DFT results

Within PBE, Ir2Pd (I4/mmm, #139) (under uniaxial strain of -4.5% in the [001] direction) is found to have a volume per atom of 14.6 A^3/atom.
Within PBE, Cu2ScAlO4 (P-3m1, #164) is found to have a static dielectric constant ε_0 of 11.7.
In2Al2As3P (Pm, #6) was studied in PET-MAD-S 1.6 (machine-learned potential), where its θ_D^el equals 313.0 K.
In2AsSb (P3m1, #156) (at a pressure of 1.5 GPa) was studied in r2SCAN, where its lowest zone-center optical phonon frequency (negative if imaginary) equals 33.17 cm^-1.
Within PBE, CuAu-ordered GaAlN2 (biaxial ε_∥ = -1.5%, (110) plane) is found to have a volume per atom of 11.0 A^3/atom.
Within vdW-DF-C09, iridium is found to have a volume per atom of 14.2 A^3/atom. As measured, it has a volume of 14.15 Å³/atom (diffraction).
Within PBE+U, Cs2Na3CoO4 (Ibam, #72) is found to have a maximum local spin moment of 2.930 μ_B.
Within PBEsol, TiZrGe2 (Cmmm, #65) (at a pressure of 5 GPa) is found to have a density of states N(E) averaged over approximately E_F ± 0.2 eV of 0.494 states/eV per atom and an avg. Fermi velocity v_F of 3.523 10⁵ m/s.